DFT results

When TmMg7 (I4/mmm) is calculated with r2SCAN meta-GGA, the volume is 24 Å³ per atom.
We ran DFT (PBEsol) on Bi3Te4 (R-3m) and found that its volume is 33 Å³ per atom.
When Ti2MoC2 (C2/m) is calculated with r2SCAN meta-GGA, the volume is 12 Å³ per atom.
We ran r2SCAN meta-GGA on YMgRhIn3 (Pmma) and found that its volume is 22 Å³ per atom.
In the lab, NbC (Fm-3m) shows a volume of 11.16 Å³/atom (diffraction). When rock-salt NbC (Fm-3m) (no spin) is calculated with r2SCAN meta-GGA, the volume is 11 Å³ per atom.
Experiment gives TiPt8 (I4/mmm) a volume of 14.96 Å³/atom (diffraction). When TiPt8 (I4/mmm) is calculated with r2SCAN meta-GGA, the volume is 15 Å³ per atom.
We ran r2SCAN meta-GGA on Cu2CdSiSeS3 (Cm) and found that its volume is 20 Å³ per atom.
When Sr3WO6 (R-3) is calculated with r2SCAN meta-GGA, the volume is 16 Å³ per atom.
When Ca7CdNb16O32 (Cm) is calculated with r2SCANh, the volume is 12 Å³ per atom.
When S (Fddd) is measured, the volume is 26.15 Å³/atom (293 K, diffraction). We ran r2SCAN+rVV10 on S (P3_221) and found that its volume is 24 Å³ per atom.
We ran r2SCANh on Zn12SnGe5O24 (P1) and found that its volume is 13 Å³ per atom.
We ran r2SCAN meta-GGA on Mo8Ga41O (P1) (nonmagnetic calculation) and found that its volume is 17 Å³ per atom.